half-Heusler GeHfPt
functional: DFT (LDA)
bulk modulus: 174 GPa

ZrO2 (space group P42/nmc), +1% uniaxial strain along [110]
functional: GW (G0W0@LDA)
calculated smallest direct gap: 5.782 eV
measured: ZrO2 (tetragonal, P42/nmc): smallest direct gap 5.87 eV (film, nanostructure, 5 nm layers in Al2O3 nanolaminate, Al2O3 absorption subtracted, optical transmission and reflection)

rock-salt HfC (space group Fm-3m)
functional: DFT-PBEsol
density of states within about 0.4 eV of the Fermi level: 0.149 states/eV per atom
shear modulus (Hill average): 190.1 GPa
Young's modulus (Hill average): 457.1 GPa
elastic constant C11: 548.0 GPa
elastic constant C12: 109.6 GPa
elastic constant C44: 172.8 GPa
measured: shear modulus 193 GPa (B1 NaCl), Young's modulus 424 GPa (rock salt), C11 500 GPa (B1 NaCl, 298 K), C12 114 GPa (B1 NaCl, 298 K), C44 180 GPa

AlCOW (space group P3m1)
functional: DFT-PBEsol
resistivity times mean free path, ρλ (in the basal plane): 12.32 10⁻¹⁶ Ω m²
resistivity times mean free path, ρλ (along c): 22.82 10⁻¹⁶ Ω m²

tetragonal LaC2 (space group I4/mmm)
functional: DFT-PBEsol
density of states within about 0.2 eV of the Fermi level: 0.327 states/eV per atom
mean Fermi velocity: 7.478 10⁵ m/s
shear modulus (Hill average): 36.11 GPa
Young's modulus (Hill average): 96.89 GPa
elastic constant C11: 142.6 GPa
elastic constant C12: 93.28 GPa

C15 HfZn2, biaxial ε∥ = +1.6%, (001) plane
functional: DFT-r2SCAN
resistivity from phonons at 300 K (in the basal plane): 57.10 μΩ cm
resistivity from phonons at 300 K (along c): 65.56 μΩ cm
electron-phonon coupling constant λ: 0.757
electrons' mean free path at 300 K: 2.031 nm

YNiBC (space group P4/nmm)
functional: DFT-r2SCAN
volume: 12.0 Å³ per atom

OP2Si2 (space group Cmc21)
functional: revPBE
remark: doubtful: it includes the strain energy of another functional's geometry
formation energy: -0.75 eV per atom

full-Heusler LuPd2Sn
functional: PET-OMAD-S (machine-learned potential)
volume: 18.1 Å³ per atom
measured: volume 18.34 Å³/atom (diffraction)

Heusler AlPd2Sc
functional: MS2
volume: 15.9 Å³ per atom

ScIn3 (space group Pm-3m), on the lattice of LaIn3
functional: DFT (LDA)
remark: doubtful
density of states within about 0.2 eV of the Fermi level: 0.527 states/eV per atom

cubic H2La, biaxial ε∥ = +3%, (001) plane
functional: DFT-PBEsol
resistivity at 300 K: 17.4 μΩ cm
measured: unstrained H2La (Fm-3m): resistivity 30 μΩ cm (295 K)